Calculated properties

Q: What does HSE06 hybrid DFT give for AuTeBr7 (space group P-1, #2)?
A: The calculated least direct gap is 2.05 eV.

Task: estimate the HSE06 hybrid DFT result for Cu2MgS2 (space group I-42d, #122).
Answer: calculated least direct gap 3.00 eV and density 3.46 g/cm³

Task: estimate the HSE06 hybrid DFT result for barium metaniobate (space group Pmma, #51).
Answer: calculated least direct gap 3.89 eV
Measurements on BaNb2O6 (C2221) find a band gap of 3.84 eV (powder, diffuse reflectance).

Task: estimate the HSE06 hybrid DFT result for Li6Zn5O8 (space group P1, #1).
Answer: calculated least direct gap 3.74 eV

Q: What does r2SCAN meta-GGA give for Ba3Mn2Fe2O8 (space group P1, #1)?
A: The calculated least direct gap is 1.41 eV.

Task: estimate the r²SCAN+U result for MnFe4O8 (space group C2/m).
Answer: calculated least direct gap 1.37 eV

Task: estimate the HSE06 hybrid DFT result for Na2BaSn (space group P63mc).
Answer: calculated least direct gap 0.53 eV, density 3.51 g/cm³ and energy above competing phases 3 meV/atom

Task: estimate the HSE06 hybrid DFT result for tetragonal Na2ZnSnS4.
Answer: calculated least direct gap 3.13 eV
When it is measured, the band gap is 3.1 eV (tetragonal).

Q: What does HSEsol give for MoBrCl3 (space group Immm, #71)?
A: The calculated least direct gap is 1.18 eV, the density is 3.56 g/cm³ and the energy above competing phases is 29 meV/atom.

Q: What does HSEsol give for Ba2SrAg3P3 (space group P-62m, #189)?
A: The calculated least direct gap is 0.83 eV, the density is 5.85 g/cm³ and the energy above competing phases is 36 meV/atom.

Q: What does HSE06 hybrid DFT give for Mn2ZnAs2 (space group P-4m2, #115)?
A: The calculated least direct gap is 1.22 eV.

Q: What does HSE06+D3 give for RbPbF3 (space group R3c)?
A: The calculated least direct gap is 5.65 eV, the density is 5.74 g/cm³ and the energy above competing phases is 11 meV/atom.

Q: What does HSEsol give for Cs2AgInBr6 (space group P-3m1)?
A: The calculated least direct gap is 2.91 eV, the density is 4.70 g/cm³ and the energy above competing phases is -1 meV/atom.
In the lab, Cs2AgInBr6 (Fm-3m) shows an optical gap of 2.36 eV (powder, diffuse reflectance).

Q: What does r²SCAN+U give for MoTcO5 (space group Pnma)?
A: The calculated least direct gap is 0.41 eV.

Q: What does HSE06 hybrid DFT give for CsLi4I3Cl2 (space group P-4m2, #115)?
A: The calculated least direct gap is 5.39 eV.

Q: What does HSE06 hybrid DFT give for NaTlF4 (space group P3, #143)?
A: The calculated least direct gap is 4.21 eV.

Q: What does HSEsol give for Tl2SnBr6 (space group Fm-3m, #225)?
A: The calculated least direct gap is 2.14 eV, the calculated band gap with spin-orbit coupling is 2.03 eV, the density is 5.95 g/cm³ and the energy above competing phases is 10 meV/atom.

Task: estimate the DFT (PBE) result for KCu3S2 (space group P-3m1, #164).
Answer: calculated least direct gap 1.62 eV
Measurements on KCu3S2 (C2/m) find a band gap of 1.46 eV (powder, UV-vis absorption).

Q: What does HSE06 hybrid DFT give for Li2BaSnSe4 (space group I-42m, #121)?
A: The calculated least direct gap is 2.62 eV.
When it is measured, the band gap is 2.18 eV (powder).

Task: estimate the HSE06 hybrid DFT result for IO3 (space group P-1).
Answer: calculated least direct gap 3.50 eV

Task: estimate the B3LYP result for manganese dioxide (space group Fd-3m, #227).
Answer: calculated least direct gap 3.81 eV and density 4.35 g/cm³
Measurements on MnO2 (P42/mnm) find a band gap of 0.26 eV (powder). Measurements on MnO2 (pyrolusite, rutile type, P42/mnm) find a density of 5.234 g/cm³ (298 K, X-ray density).

Task: estimate the HSEsol result for Ag2S (space group Cmcm).
Answer: calculated least direct gap 1.59 eV, density 5.94 g/cm³ and energy above competing phases 53 meV/atom
Experimentally, Ag2S (P21/c) has a band gap of 1.14 eV. Experimentally, Ag2S (acanthite/argentite) has a density of 7.248 g/cm³.

Task: estimate the HSE06 hybrid DFT result for RbCaBr3 (space group Pm-3m).
Answer: calculated least direct gap 5.63 eV

Q: What does r²SCAN+U give for indium manganite (space group P6_3/mmc, #194)?
A: The calculated least direct gap is 0.99 eV.

Q: What does HSE06 hybrid DFT give for Li7Ca4Bi5 (space group I-4)?
A: The calculated least direct gap is 1.76 eV.

Q: What does HSE06 hybrid DFT give for Cu2GeTe2Se (space group Cc, #9)?
A: The calculated least direct gap is 0.29 eV.

Task: estimate the HSE06 hybrid DFT result for CsCu2Cl3 (space group Cmcm).
Answer: calculated least direct gap 3.43 eV
When CsCu2Cl3 (Cmcm) is measured, the optical gap is 4.33 eV (film, 90 K, optical absorption).

Q: What does HSE06 hybrid DFT give for LiTiPdAl (space group F-43m, #216)?
A: The calculated least direct gap is 1.64 eV.

Q: What does HSE06 hybrid DFT give for BeAlH5 (space group P2_1, #4)?
A: The calculated least direct gap is 4.80 eV, the density is 1.11 g/cm³ and the energy above competing phases is 13 meV/atom.

Q: What does HSE06 hybrid DFT give for BaSmMn2O5 (space group P4/nmm) (remark: 4f levels left out)?
A: The calculated least direct gap is 2.45 eV.

Task: estimate the r2SCAN meta-GGA result for AgNiF3 (space group R-3c, #167).
Answer: calculated least direct gap 2.11 eV

Task: estimate the r²SCAN+D4 result for nitryl chloride (space group P2_12_12_1, #19).
Answer: calculated least direct gap 3.38 eV